DFT results

ScGa3 (space group Fm-3m); SevenNet-0 (machine-learned potential); volume 18.2 Å³/atom [measured: ScGa3 (Pm-3m): volume 17.17 Å³/atom (diffraction)]
PdSn (space group P63/mmc); hybrid DFT (HSE06); volume 20.0 Å³/atom [measured: PdSn (Pnma): volume 18.74 Å³/atom (diffraction)]
AlCo7 (space group No. 225), -1.5% [001] uniaxial strain; PET-OMat-S (machine-learned potential); volume 11.0 Å³/atom
InB3N4 (space group Cm); HISS; volume 8.5 Å³/atom